Simulation summary

In₂Si (I4/mcm, #140) (on the lattice of In2Al) was studied in DFT-HSE06, where its frequency of the lowest Γ-point optical mode (negative values denote imaginary frequencies) equals -112.2 cm^-1.

Within DFT-PBEsol, NiCo2Sn2 (P-6m2) (remark: not the ground state) is found to have an isotropic aggregate V_S of 2.667 km s⁻¹ and a θ_D from the mean sound velocity of 359.8 K.

YScGaN₃ (P3m1, #156) (+1% uniaxial strain along [1-100]) was studied in DFT (LDA), where its elastic strain energy equals 0.651 meV/atom and its axial stress under uniaxial loading (tensile positive) equals 2.004 GPa.

Within DD-r²SCANH+SOC, La2SeF2Cl2 (R-3m) (-2.4% uniaxial strain along [1-100]) is found to have a theoretical electronic band gap of 4.47 eV.

Within DFT-r2SCAN, HfFe₅ (F4̄3m, #216) (+2.4% uniaxial strain along [110]) is found to have a mass per unit volume of 9.396 g/cm^3, a mean distance to the closest neighbouring atom of 2.542 Å, a shortest Fe–neighbor distance in the first coordination shell of 2.406 Å, a longest Fe–neighbour distance in the first coordination sphere of 2.996 Å and an avg. transverse strain ε_T of -0.591 %.

NaH₄WNS₄ (I4̄, #82) was studied in HSE06+D3, where its theoretical minimum vertical band gap equals 2.737 eV.

ScAlIn (F4̄3m, #216) was studied in SevenNet-l3i5 (machine-learned potential), where its bulk modulus B_0 equals 73 GPa.

Within DFT-HSE06, NbSe (P-6m2) is found to have a V/N of 17.4 A^3/atom.

zinc-blende HgSe (F-43m) (+1% biaxial strain in the (110) plane) was studied in SCAN, where its V/N equals 29.4 A^3/atom. Experiment gives unstrained HgSe (F-43m) a volume of 28.15 Å³/atom (diffraction).

Within DFT-HSE06, Ag₂SnGeBr₆ (R3, #146) (-4.5% uniaxial strain along [0001], other dimensions held) is found to have a mean distance to the closest neighbouring atom of 2.675 Å, a shortest Br–neighbor distance in the first coordination shell of 2.566 Å and a longest Br–neighbour distance in the first coordination sphere of 3.344 Å.

Within PET-MAD-S 1.6 (machine-learned potential), Mg6SO3Se2 (P1) is found to have a V/N of 17.3 A^3/atom.

YRhH₆ (R3̄m, #166) was studied in DFT-PBEsol, where its bulk modulus B_0 equals 84 GPa.